At the PET-OMat-S+D3(BJ) (machine-learned potential) level, I6SnSr2 (C2/m) shows a softest optical mode frequency at q = 0 (negative if unstable) of 19.20 cm-1.
According to N12, In2Rh (I4/mcm) has an atomic volume of 20 Å3/atom.
According to PET-OMat-S (machine-learned potential), Hg2S5SeZn4 (R3m) (+1% biaxial strain parallel to (0001)) has an E_strained − E_unstrained of 1.553 meV/atom and an average of the two in-plane principal stresses (tension taken as positive) of 1.058 GPa.
At the SCAN0 level, cubic antiperovskite Ca3GeO (Pm-3m) shows a calculated min. direct gap of 1.370 eV. Measurements on Ca3GeO (Imma) find a band gap of 0.8 eV (powder, diffuse reflectance).
At the HSE06 level, CaSnSr (F-43m) shows an atomic volume of 40 Å3/atom. As measured, CaSnSr (Pnma) has a volume of 35.12 Å³/atom (diffraction).
According to r2SCAN, Ag2S2SeSr2 (C2/m) has an average ε_∞ of 6.121 and an orientationally averaged refractive index in the long-wavelength limit of 2.474.
According to HSE06, Ru3Sc2Ta (P4/mmm) (using the TaTi2Ru3 cell parameters) (remark: without LO-TO splitting) has a highest phonon wavenumber at q = 0 (without LO–TO splitting) of 376 cm-1.
According to r2SCAN, Hg4SSeTe2 (R3m) (using the Cd4SSeTe2 cell parameters) (remark: without LO-TO splitting) has a highest phonon wavenumber at q = 0 (without LO–TO splitting) of 242 cm-1.